Relaxed structures from a DFT study of W on La's site in La2O3 (Ia-3)

They can include metastable forms and reference structures, such as a clean host or a free molecule. Learned potentials proposed many of the starting structures, and made any amorphous part.

A periodic cell (La31O48W, charge +3), relaxed in DD-RSH-CAM with forces of up to 0.18 eV/Å left:
80
Lattice="0 0 -11.3787 0 11.3787 0 11.3787 0 0" pbc="T T T"
La 8.54 8.215 -11.368
La 2.895 8.93 -11.333
O 7.238 4.236 -10.201
O 1.581 7.249 -10.175
O 9.922 9.943 -10.192
O 10.204 1.602 -9.925
O 1.135 4.165 -9.938
O 6.79 7.335 -9.907
O 3.766 1.225 -9.848
O 7.128 1.19 -9.809
O 4.205 4.445 -9.799
O 9.902 6.893 -9.761
O 4.453 10.1 -9.716
O 1.869 10.498 -9.464
La 5.691 2.839 -8.846
La 11.372 8.504 -8.827
W 3.235 0.001 -8.537
La 2.507 5.691 -8.537
La 8.185 5.689 -8.536
La 8.896 11.377 -8.536
La 11.372 2.874 -8.246
La 5.689 8.539 -8.227
O 1.869 0.885 -7.612
O 4.452 1.278 -7.357
O 9.902 4.486 -7.311
O 4.205 6.932 -7.274
O 7.126 10.188 -7.264
O 6.79 4.045 -7.164
O 3.761 10.155 -7.227
O 1.134 7.214 -7.134
O 10.204 9.776 -7.147
O 9.922 1.435 -6.882
O 1.582 4.131 -6.899
O 7.239 7.143 -6.872
La 5.747 0.007 -5.691
La 2.895 2.45 -5.739
La 8.54 3.163 -5.705
La 11.366 5.649 -5.679
La 5.67 5.695 -5.692
La 2.77 8.164 -5.686
La 8.527 8.836 -5.688
La 0.001 11.285 -5.668
O 7.251 1.425 -4.583
O 4.086 4.179 -4.569
O 9.817 7.145 -4.513
O 1.6 9.891 -4.485
O 1.208 1.568 -4.342
O 4.243 1.143 -4.179
O 10.189 4.089 -4.239
O 4.497 7.276 -4.232
O 6.845 9.806 -4.226
O 7.138 4.508 -4.133
O 1.47 6.851 -4.137
O 9.949 10.226 -4.127
La 5.675 2.851 -3.194
La 0.001 8.515 -3.148
La 2.532 0 -2.847
La 8.2 0 -2.846
La 3.182 5.689 -2.846
La 8.846 5.69 -2.847
La 0.001 2.864 -2.546
La 5.675 8.527 -2.5
O 9.949 1.153 -1.566
O 1.469 4.528 -1.556
O 7.138 6.871 -1.56
O 6.845 1.573 -1.468
O 4.498 4.103 -1.462
O 10.189 7.289 -1.454
O 4.244 10.236 -1.515
O 1.207 9.809 -1.352
O 1.6 1.488 -1.209
O 9.817 4.234 -1.181
O 4.085 7.201 -1.126
O 7.252 9.954 -1.111
La 0.004 0.093 -0.025
La 8.528 2.543 -0.006
La 2.77 3.215 -0.009
La 5.669 5.687 -0.002
La 11.365 5.729 -0.014
La 5.746 11.372 -0.003

A periodic cell (La31O48W, charge +2, net moment 1 μB), relaxed in DD-RSH-CAM:
80
Lattice="0 0 -11.3787 0 11.3787 0 11.3787 0 0" pbc="T T T"
La 0.03 0.08 -11.375
La 8.544 8.21 -11.367
La 5.721 11.344 -11.37
La 2.892 8.926 -11.333
O 7.246 4.231 -10.209
O 1.581 7.216 -10.187
O 9.902 9.943 -10.204
O 3.694 1.228 -9.861
O 10.201 1.596 -9.915
O 1.135 4.143 -9.934
O 6.802 7.317 -9.912
O 7.114 1.18 -9.807
O 4.202 4.441 -9.795
O 9.909 6.892 -9.776
O 4.495 9.985 -9.814
O 1.78 10.414 -9.541
La 5.675 2.821 -8.82
La 0.026 8.539 -8.846
W 3.166 -0.001 -8.539
La 2.5 5.686 -8.54
La 8.187 5.687 -8.542
La 8.888 11.375 -8.54
La 5.674 8.553 -8.258
La 0.025 2.835 -8.232
O 1.78 0.965 -7.542
O 4.49 1.383 -7.269
O 9.907 4.482 -7.304
O 4.201 6.931 -7.286
O 7.114 10.194 -7.274
O 6.803 4.055 -7.165
O 10.201 9.778 -7.162
O 3.689 10.145 -7.223
O 1.135 7.228 -7.144
O 9.9 1.43 -6.876
O 1.582 4.159 -6.891
O 7.248 7.14 -6.871
La 5.722 0.027 -5.708
La 2.891 2.448 -5.745
La 8.548 3.165 -5.71
La 5.674 5.702 -5.697
La 11.363 5.654 -5.693
La 2.77 8.169 -5.698
La 8.522 8.846 -5.696
La 0.028 11.295 -5.703
O 7.246 1.429 -4.589
O 4.099 4.197 -4.558
O 9.809 7.149 -4.519
O 1.598 9.886 -4.493
O 1.186 1.557 -4.325
O 4.237 1.141 -4.16
O 10.197 4.09 -4.24
O 4.498 7.286 -4.24
O 6.846 9.8 -4.226
O 7.145 4.512 -4.137
O 1.467 6.851 -4.14
O 9.946 10.225 -4.137
La 5.678 2.848 -3.2
La 11.375 8.524 -3.159
La 8.853 5.687 -2.852
La 2.519 11.375 -2.852
La 8.192 11.377 -2.851
La 3.183 5.687 -2.85
La 11.374 2.847 -2.538
La 5.678 8.525 -2.499
O 9.945 1.146 -1.564
O 1.467 4.521 -1.564
O 7.147 6.861 -1.565
O 6.847 1.574 -1.474
O 4.499 4.088 -1.459
O 10.195 7.282 -1.458
O 4.236 10.232 -1.542
O 1.186 9.817 -1.375
O 1.6 1.486 -1.209
O 9.809 4.227 -1.182
O 4.099 7.176 -1.142
O 7.249 9.946 -1.115
La 8.526 2.527 -0.006
La 2.768 3.205 -0.004
La 5.675 5.673 -0.005
La 11.366 5.716 -0.008

A periodic cell (La31O48W, charge +1), relaxed in DD-RSH-CAM with forces of up to 0.10 eV/Å left:
80
Lattice="0 0 -11.3787 0 11.3787 0 11.3787 0 0" pbc="T T T"
La 2.745 3.228 -11.376
La 5.667 5.714 -11.369
La 8.515 8.21 -11.358
La 5.734 11.272 -11.367
O 7.21 4.196 -10.215
O 1.58 7.297 -10.179
O 4.825 9.492 -10.163
O 9.926 9.942 -10.194
O 3.911 1.311 -10.124
O 10.174 1.626 -9.944
O 1.088 4.237 -9.938
O 6.924 7.185 -9.906
O 7.114 1.172 -9.805
O 4.194 4.474 -9.813
O 9.933 6.891 -9.736
O 1.874 10.79 -9.598
La 5.708 2.875 -8.911
La 11.354 8.496 -8.828
W 2.801 0.727 -8.738
La 8.893 0.014 -8.539
La 2.484 5.708 -8.521
La 8.18 5.685 -8.535
La 11.348 2.898 -8.264
La 5.654 8.543 -8.175
O 4.09 1.446 -7.501
O 1.512 1.075 -7.423
O 9.892 4.513 -7.271
O 4.195 6.777 -7.275
O 7.193 10.228 -7.303
O 6.778 3.998 -7.163
O 10.221 9.788 -7.153
O 1.12 7.247 -7.15
O 9.847 1.456 -6.871
O 1.541 4.196 -6.864
O 7.278 7.111 -6.845
O 4.401 9.618 -6.471
La 2.804 2.534 -5.659
La 8.529 3.157 -5.683
La 5.674 5.675 -5.691
La 11.351 5.692 -5.675
La 2.859 8.166 -5.656
La 8.525 8.855 -5.702
La 5.687 11.274 -5.714
La 11.348 11.319 -5.669
O 4.076 4.18 -4.554
O 7.281 1.459 -4.521
O 9.792 7.167 -4.509
O 1.559 9.909 -4.491
O 1.147 1.602 -4.295
O 4.213 1.179 -4.21
O 10.187 4.115 -4.223
O 4.536 7.189 -4.187
O 6.876 9.81 -4.231
O 7.137 4.509 -4.109
O 1.434 6.83 -4.057
O 9.932 10.228 -4.132
La 5.683 2.82 -3.189
La 11.374 8.535 -3.152
La 2.517 0.004 -2.862
La 8.192 0.007 -2.86
La 3.183 5.668 -2.843
La 8.838 5.705 -2.848
La 11.361 2.886 -2.527
La 5.693 8.521 -2.537
O 9.942 1.182 -1.578
O 1.441 4.541 -1.551
O 7.131 6.866 -1.565
O 4.242 10.236 -1.636
O 6.856 1.561 -1.476
O 4.499 4.093 -1.455
O 10.169 7.305 -1.446
O 1.182 9.849 -1.397
O 1.579 1.508 -1.228
O 9.784 4.257 -1.168
O 4.077 7.167 -1.175
O 7.293 9.921 -1.162
La 0.006 0.104 -0.045
La 8.503 2.523 -0.022
La 11.36 5.752 -0.022
La 2.967 8.88 -0.004

A periodic cell (La31O48W, net moment 1 μB), relaxed in DD-RSH-CAM with forces of up to 0.12 eV/Å left:
80
Lattice="0 0 -11.3787 0 11.3787 0 11.3787 0 0" pbc="T T T"
La 0.068 0.123 -11.36
La 5.665 5.711 -11.363
La 2.944 8.918 -11.359
La 5.733 11.271 -11.351
La 2.738 3.203 -11.346
La 8.521 8.218 -11.35
O 7.216 4.208 -10.219
O 1.591 7.285 -10.189
O 4.843 9.468 -10.163
O 9.897 9.953 -10.195
O 3.931 1.24 -10.132
O 10.155 1.643 -9.93
O 1.078 4.24 -9.932
O 6.931 7.185 -9.902
O 7.11 1.171 -9.796
O 4.184 4.481 -9.813
O 9.946 6.915 -9.747
O 1.717 10.664 -9.695
La 5.667 2.854 -8.883
La 0.023 8.569 -8.85
W 2.756 0.69 -8.778
La 8.885 0.017 -8.544
La 2.476 5.711 -8.525
La 8.194 5.683 -8.544
La 0.006 2.861 -8.267
La 5.664 8.54 -8.173
O 4.129 1.583 -7.455
O 1.514 0.976 -7.39
O 9.901 4.512 -7.275
O 4.198 6.774 -7.277
O 7.188 10.235 -7.304
O 6.797 4.008 -7.163
O 1.132 7.268 -7.155
O 10.217 9.79 -7.156
O 9.847 1.452 -6.868
O 1.537 4.205 -6.865
O 7.28 7.111 -6.844
O 4.413 9.609 -6.458
La 2.823 2.525 -5.696
La 8.542 3.16 -5.69
La 5.677 5.669 -5.692
La 11.347 5.699 -5.693
La 8.52 8.862 -5.702
La 5.662 11.305 -5.74
La 11.361 11.322 -5.673
La 2.863 8.161 -5.648
O 7.282 1.465 -4.529
O 4.091 4.182 -4.548
O 9.787 7.166 -4.511
O 1.56 9.896 -4.494
O 1.139 1.586 -4.295
O 4.219 1.176 -4.201
O 10.192 4.125 -4.229
O 4.54 7.183 -4.183
O 6.874 9.817 -4.233
O 7.142 4.512 -4.11
O 1.433 6.823 -4.058
O 9.927 10.217 -4.128
La 5.683 2.82 -3.187
La 11.375 8.54 -3.148
La 2.514 0.006 -2.87
La 8.197 0.011 -2.857
La 3.183 5.663 -2.827
La 8.841 5.706 -2.844
La 11.361 2.879 -2.529
La 5.683 8.53 -2.529
O 9.934 1.212 -1.586
O 7.129 6.868 -1.567
O 4.24 10.247 -1.628
O 6.849 1.555 -1.475
O 4.506 4.087 -1.45
O 1.444 4.535 -1.535
O 10.17 7.308 -1.448
O 1.178 9.854 -1.417
O 1.592 1.516 -1.25
O 9.784 4.268 -1.166
O 4.076 7.167 -1.174
O 7.293 9.919 -1.17
La 8.498 2.527 -0.021
La 11.365 5.76 -0.011

A periodic cell (La31O48W, charge -1, net moment 2 μB), relaxed in DD-RSH-CAM:
80
Lattice="0 0 -11.3787 0 11.3787 0 11.3787 0 0" pbc="T T T"
La 11.351 5.696 -11.375
La 8.549 8.221 -11.373
La 2.821 8.886 -11.352
La 5.654 0.052 -11.309
O 4.414 1.767 -10.609
O 7.286 4.269 -10.229
O 1.553 7.159 -10.221
O 9.832 9.939 -10.211
O 10.22 1.604 -9.919
O 1.135 4.112 -9.92
O 6.808 7.368 -9.918
O 7.188 1.156 -9.765
O 4.202 4.611 -9.805
O 9.901 6.858 -9.815
O 1.5 10.352 -9.795
O 4.161 9.8 -9.636
La 5.663 2.852 -8.903
La 0.061 8.573 -8.802
La 2.477 5.677 -8.548
La 8.198 5.72 -8.534
La 8.888 11.367 -8.53
La 0.033 2.812 -8.219
La 5.637 8.571 -8.183
W 2.686 10.677 -8.225
O 1.738 0.779 -7.379
O 9.953 4.466 -7.333
O 4.186 6.882 -7.271
O 7.138 10.227 -7.279
O 6.937 4.197 -7.18
O 1.071 7.123 -7.153
O 10.141 9.743 -7.146
O 9.907 1.432 -6.884
O 4.845 1.92 -6.913
O 1.596 4.101 -6.881
O 4.059 10.067 -6.886
O 7.221 7.176 -6.848
La 2.741 8.234 -5.785
La 5.707 0.08 -5.741
La 2.946 2.469 -5.715
La 8.524 3.164 -5.727
La 11.374 5.628 -5.684
La 5.663 5.685 -5.718
La 8.501 8.857 -5.678
La 0.1 11.237 -5.743
O 7.307 1.472 -4.517
O 4.079 4.22 -4.52
O 9.785 7.11 -4.531
O 1.597 9.873 -4.425
O 1.187 1.53 -4.279
O 10.173 4.069 -4.248
O 1.443 6.849 -4.159
O 4.534 7.294 -4.244
O 6.858 9.83 -4.22
O 4.243 1.148 -4.064
O 7.136 4.517 -4.132
O 9.938 10.166 -4.115
La 5.696 2.85 -3.169
La 11.372 8.508 -3.169
La 3.189 5.738 -2.878
La 8.845 5.674 -2.853
La 2.518 0.001 -2.824
La 8.202 11.374 -2.841
La 0 2.836 -2.55
La 5.682 8.566 -2.512
O 9.926 1.174 -1.577
O 1.441 4.557 -1.641
O 7.151 6.873 -1.592
O 6.87 1.561 -1.458
O 4.542 4.199 -1.514
O 10.196 7.257 -1.47
O 4.227 10.219 -1.498
O 1.135 9.803 -1.424
O 1.569 1.495 -1.203
O 9.79 4.214 -1.186
O 4.108 7.199 -1.156
O 7.283 9.917 -1.165
La 0.008 0.044 -0.006
La 8.524 2.515 -0.003
La 2.867 3.223 -0.047
La 5.683 5.723 -0.007

A periodic cell (La31O48W, charge -2, net moment 3 μB), relaxed in DD-RSH-CAM with forces of up to 0.12 eV/Å left:
80
Lattice="0 0 -11.3787 0 11.3787 0 11.3787 0 0" pbc="T T T"
La 8.531 2.527 -11.375
La 11.337 5.708 -11.377
La 2.821 8.881 -11.352
La 5.714 0.014 -11.271
La 8.469 8.277 -11.302
O 4.414 1.742 -10.582
O 7.281 4.264 -10.245
O 1.542 7.158 -10.225
O 9.91 9.927 -10.244
O 10.226 1.587 -9.928
O 1.129 4.101 -9.922
O 6.782 7.224 -9.896
O 7.212 1.253 -9.755
O 4.189 4.591 -9.813
O 9.888 6.863 -9.805
O 1.489 10.357 -9.791
O 4.091 9.771 -9.604
La 5.662 2.846 -8.901
La 0.058 8.576 -8.804
La 2.481 5.678 -8.554
La 8.822 11.303 -8.596
La 8.186 5.71 -8.541
La 0.013 2.792 -8.219
La 5.714 8.647 -8.248
W 2.679 10.668 -8.227
O 1.727 0.785 -7.383
O 9.957 4.457 -7.321
O 4.18 6.862 -7.273
O 6.934 4.204 -7.168
O 1.074 7.112 -7.155
O 10.127 9.73 -7.161
O 7.147 10.266 -7.175
O 9.898 1.428 -6.875
O 4.832 1.925 -6.905
O 1.593 4.098 -6.881
O 7.235 7.197 -6.856
O 4.058 10.076 -6.89
La 2.75 8.231 -5.809
La 0.094 11.23 -5.765
La 5.699 0.087 -5.724
La 2.941 2.475 -5.713
La 8.528 3.162 -5.729
La 11.374 5.629 -5.685
La 5.666 5.709 -5.728
La 8.495 8.869 -5.669
O 7.297 1.487 -4.514
O 4.081 4.23 -4.529
O 9.792 7.111 -4.526
O 1.605 9.872 -4.429
O 1.184 1.529 -4.282
O 10.178 4.073 -4.246
O 1.447 6.844 -4.158
O 4.533 7.3 -4.25
O 6.844 9.836 -4.215
O 7.139 4.529 -4.117
O 9.948 10.168 -4.124
O 4.236 1.158 -4.047
La 5.698 2.853 -3.167
La 11.372 8.508 -3.166
La 3.187 5.729 -2.88
La 2.523 -0.001 -2.823
La 8.213 0.007 -2.849
La 8.849 5.702 -2.841
La 0.008 2.845 -2.551
La 5.689 8.566 -2.511
O 9.945 1.184 -1.589
O 1.441 4.561 -1.641
O 7.141 6.875 -1.577
O 6.905 1.576 -1.46
O 4.531 4.175 -1.521
O 10.204 7.271 -1.464
O 4.236 10.201 -1.484
O 1.152 9.803 -1.433
O 7.305 9.921 -1.252
O 1.582 1.496 -1.214
O 9.79 4.232 -1.192
O 4.094 7.188 -1.163
La 0.016 0.045 -0.007
La 2.878 3.201 -0.042
La 5.675 5.708 -0.006

A periodic cell (La31O48W, charge -3, net moment 2 μB), relaxed in DD-RSH-CAM:
80
Lattice="0 0 -11.3787 0 11.3787 0 11.3787 0 0" pbc="T T T"
La 5.653 5.699 -11.35
La 8.5 8.236 -11.351
La 0.06 0.128 -11.319
La 2.742 3.053 -11.32
O 7.236 4.237 -10.215
O 1.584 7.214 -10.22
O 4.767 9.487 -10.163
O 9.827 9.948 -10.179
O 3.943 1.24 -9.981
O 10.058 1.659 -9.933
O 1.008 4.268 -9.944
O 6.926 7.226 -9.886
O 7.075 1.179 -9.811
O 4.181 4.491 -9.818
O 9.945 6.917 -9.79
O 1.587 10.323 -9.739
W 2.369 0.615 -9.063
La 0.024 8.565 -8.874
La 5.637 2.817 -8.825
La 8.852 0.028 -8.553
La 2.474 5.665 -8.551
La 8.203 5.69 -8.534
La 0.096 2.79 -8.328
La 5.644 8.575 -8.187
O 1.584 0.982 -7.331
O 9.911 4.562 -7.255
O 4.197 6.777 -7.296
O 7.196 10.229 -7.309
O 6.894 4.126 -7.187
O 1.134 7.261 -7.17
O 10.231 9.794 -7.167
O 9.833 1.449 -6.867
O 4.782 1.859 -6.934
O 1.568 4.219 -6.848
O 7.266 7.143 -6.829
O 4.387 9.65 -6.504
La 5.672 0.005 -5.741
La 2.912 2.498 -5.737
La 8.531 3.173 -5.703
La 5.678 5.642 -5.699
La 11.362 5.675 -5.712
La 2.872 8.176 -5.666
La 8.53 8.876 -5.705
La 0.03 11.349 -5.688
O 7.314 1.459 -4.484
O 4.078 4.182 -4.505
O 9.794 7.174 -4.532
O 1.575 9.89 -4.525
O 1.145 1.595 -4.292
O 4.205 1.117 -4.176
O 10.174 4.134 -4.249
O 4.543 7.184 -4.207
O 6.926 9.776 -4.211
O 7.144 4.539 -4.122
O 1.444 6.838 -4.063
O 9.957 10.23 -4.132
La 0.023 8.566 -3.164
La 5.615 2.754 -3.11
La 8.834 5.721 -2.865
La 8.214 0.008 -2.834
La 2.549 0.068 -2.805
La 3.19 5.642 -2.814
La 11.347 2.863 -2.54
La 5.695 8.522 -2.534
O 4.216 10.119 -1.664
O 9.901 1.229 -1.598
O 1.449 4.513 -1.563
O 7.143 6.867 -1.561
O 6.908 1.557 -1.474
O 4.595 4.187 -1.466
O 10.165 7.336 -1.473
O 1.177 9.84 -1.44
O 1.457 1.522 -1.282
O 9.767 4.288 -1.197
O 4.078 7.136 -1.176
O 7.258 9.925 -1.173
La 8.48 2.545 -0.022
La 11.371 5.744 -0.038
La 2.911 8.867 -0.007
La 5.606 11.361 -0.018

A periodic cell (La31O48W, charge -3), relaxed in DD-RSH-CAM:
80
Lattice="0 0 -11.3787 0 11.3787 0 11.3787 0 0" pbc="T T T"
La 0.088 0.154 -11.282
La 5.642 5.667 -11.347
La 8.503 8.218 -11.347
La 5.652 11.305 -11.311
La 2.661 3.053 -11.231
O 7.215 4.225 -10.22
O 1.572 7.219 -10.233
O 4.801 9.465 -10.158
O 9.812 9.937 -10.181
O 3.93 1.255 -10.019
O 10.007 1.715 -9.977
O 1.034 4.274 -9.945
O 6.909 7.209 -9.897
O 7.072 1.153 -9.793
O 4.168 4.494 -9.782
O 9.933 6.906 -9.797
O 1.611 10.273 -9.75
W 2.291 0.604 -9.127
La 0.008 8.569 -8.887
La 5.625 2.805 -8.825
La 8.88 0.033 -8.561
La 2.462 5.691 -8.541
La 8.189 5.688 -8.532
La 0.151 2.692 -8.371
La 5.653 8.572 -8.162
O 1.703 0.999 -7.295
O 4.201 6.788 -7.282
O 7.196 10.248 -7.295
O 6.883 4.133 -7.191
O 9.864 4.627 -7.206
O 1.138 7.273 -7.168
O 10.221 9.772 -7.161
O 9.846 1.439 -6.875
O 4.799 1.871 -6.902
O 1.602 4.227 -6.856
O 7.257 7.16 -6.83
O 4.395 9.652 -6.472
La 5.675 0.011 -5.724
La 2.895 2.5 -5.734
La 8.564 3.186 -5.737
La 5.68 5.66 -5.705
La 11.366 5.669 -5.725
La 2.876 8.161 -5.66
La 8.532 8.888 -5.696
La 0.045 11.352 -5.742
O 7.337 1.466 -4.483
O 4.099 4.211 -4.507
O 9.794 7.177 -4.527
O 1.572 9.881 -4.532
O 1.128 1.57 -4.313
O 10.189 4.134 -4.25
O 4.55 7.197 -4.188
O 6.919 9.779 -4.182
O 4.217 1.153 -4.082
O 7.156 4.53 -4.137
O 1.457 6.835 -4.058
O 9.956 10.238 -4.139
La 5.685 2.82 -3.185
La 0.01 8.555 -3.172
La 2.489 0.002 -2.877
La 8.844 5.723 -2.867
La 8.209 0.009 -2.828
La 3.187 5.632 -2.805
La 11.353 2.86 -2.556
La 5.688 8.535 -2.512
O 9.884 1.269 -1.628
O 1.419 4.531 -1.567
O 7.126 6.862 -1.574
O 4.219 10.226 -1.619
O 6.804 1.531 -1.474
O 4.603 4.104 -1.474
O 10.158 7.328 -1.481
O 1.193 9.812 -1.464
O 1.559 1.523 -1.364
O 9.751 4.293 -1.198
O 4.08 7.135 -1.175
O 7.26 9.915 -1.139
La 8.452 2.547 -0.044
La 11.36 5.747 -0.044
La 2.898 8.874 -0.004

A periodic cell (La31O48W, charge -2, net moment 1 μB), relaxed in DD-RSH-CAM with forces of up to 0.15 eV/Å left:
80
Lattice="0 0 -11.3787 0 11.3787 0 11.3787 0 0" pbc="T T T"
La 5.653 5.68 -11.355
La 8.504 8.215 -11.351
La 0.063 0.134 -11.335
La 2.677 3.128 -11.255
La 5.671 11.287 -11.325
O 7.221 4.218 -10.222
O 1.581 7.234 -10.218
O 4.797 9.464 -10.152
O 9.84 9.955 -10.189
O 3.934 1.244 -10.118
O 10.065 1.661 -9.945
O 1.016 4.29 -9.942
O 6.917 7.198 -9.898
O 7.08 1.159 -9.792
O 4.18 4.512 -9.813
O 9.94 6.923 -9.786
O 1.598 10.359 -9.764
W 2.388 0.638 -9.09
La 0.023 8.571 -8.875
La 5.627 2.815 -8.82
La 8.863 0.029 -8.547
La 2.474 5.686 -8.532
La 8.195 5.681 -8.539
La 0.093 2.802 -8.329
La 5.649 8.56 -8.162
O 1.584 0.987 -7.36
O 9.91 4.555 -7.259
O 4.198 6.779 -7.276
O 7.194 10.233 -7.293
O 6.884 4.123 -7.192
O 1.137 7.266 -7.167
O 10.224 9.795 -7.17
O 9.851 1.453 -6.876
O 4.772 1.836 -6.933
O 1.563 4.223 -6.835
O 7.266 7.145 -6.834
O 4.395 9.645 -6.473
La 5.671 0.001 -5.73
La 2.911 2.505 -5.745
La 8.548 3.176 -5.723
La 5.683 5.658 -5.701
La 11.357 5.678 -5.713
La 2.874 8.167 -5.661
La 8.528 8.877 -5.696
La 0.02 11.344 -5.708
O 7.332 1.465 -4.483
O 4.092 4.198 -4.517
O 9.791 7.171 -4.527
O 1.57 9.889 -4.518
O 1.142 1.578 -4.31
O 10.185 4.125 -4.246
O 4.544 7.191 -4.19
O 6.921 9.78 -4.188
O 4.217 1.157 -4.092
O 7.147 4.523 -4.125
O 1.445 6.83 -4.057
O 9.947 10.235 -4.135
La 5.683 2.816 -3.179
La 0.001 8.552 -3.17
La 2.5 0.008 -2.872
La 8.84 5.716 -2.864
La 8.204 0.004 -2.833
La 3.183 5.638 -2.818
La 11.359 2.865 -2.548
La 5.692 8.525 -2.521
O 9.909 1.236 -1.601
O 1.427 4.528 -1.552
O 7.129 6.858 -1.575
O 4.223 10.219 -1.624
O 6.826 1.543 -1.462
O 4.542 4.079 -1.452
O 10.158 7.325 -1.477
O 1.176 9.827 -1.451
O 1.563 1.515 -1.312
O 9.76 4.279 -1.194
O 4.075 7.138 -1.183
O 7.269 9.914 -1.144
La 8.472 2.54 -0.02
La 11.353 5.76 -0.037
La 2.912 8.876 0
